hexagonal LaMn2Ni3 in P6/mmm
functional: DFT-r2SCAN
cell volume per atom: 15.8 Å^3/atom

orthorhombic AlP (aluminium phosphide) in Cmc21
functional: DFT-r2SCAN
magnetization M: 0.00 μB per atom

double perovskite Sr2YSbO6
functional: DFT-PBE
mass per unit volume: 5.55 g/cc
signed distance to the hull of all other phases (positive above): -79 meV per atom
cohesive energy of the solid: 5.55 eV atom⁻¹

Na2Ti2TeO8 in Pnnm
functional: r2SCAN+rVV10
ΔE_f: -2.42 eV atom⁻¹

LaRuIr2Si2 in Imma
functional: DFT-r2SCAN
cell volume per atom: 16.6 Å^3/atom

monoclinic CdTiO3 (cadmium titanium oxide) in P21/c
functional: DFT-r2SCAN
cell volume per atom: 11.9 Å^3/atom
measured: CdTiO3 (Pna21): volume = 11.03 Å³/atom (diffraction)

cubic NbMnCo2 in Fm-3m
functional: DFT-r2SCAN
largest local moment: 3.57 Bohr magnetons
magnetization: 1.33 T
spin polarization ratio at the Fermi energy (absolute value): 87 %
E(lowest non-FM order) − E(FM): 100.2 meV per magnetic atom

orthorhombic CrNiGe in Pnma
functional: DFT-r2SCAN
largest local moment: 3.22 Bohr magnetons
magnetization: 0.00 T
spin polarization ratio at the Fermi energy (absolute value): 0.0 %
E(lowest non-FM order) − E(FM): -23 meV per magnetic atom

hexagonal KTiBr3 in P63/mmc
functional: r2SCAN+rVV10
largest local moment: 1.42 Bohr magnetons
magnetization: 0.00 T

monoclinic LaSe2 (lanthanum diselenide) in P21/c
functional: DFT-HSE06
calculated minimum direct energy gap: 1.29 eV

frankdicksonite (barium fluoride)
functional: DFT-r2SCAN
calculated minimum direct energy gap: 7.51 eV
measured: smallest direct gap = 11.0 eV (far-UV reflectance)

ZrPtCu in Pnma
functional: DFT-r2SCAN
ΔE_f: -0.69 eV atom⁻¹

Be3Al2Si5C8 in R3m
functional: DFT (LDA)
magnetization M: 0.00 μB per atom

trirutile LiV2F6
functional: r2SCAN+U+rVV10
magnetization M: 0.56 μB per atom

cubic ScMgCuHg in F-43m
functional: DFT-r2SCAN
cell volume per atom: 18.2 Å^3/atom

monoclinic RbAu2Br6Cl in Cc, gap: HSE06, wavelength: 589, thickness: 500
functional: r2SCAN+rVV10 with independent particles and HSE06's gap, where absorption reaches 1 per μm
remark: by direct transitions alone, 0.10 eV above the indirect gap
threshold energy hν for an absorption coefficient of 1 per micron: 1.73 eV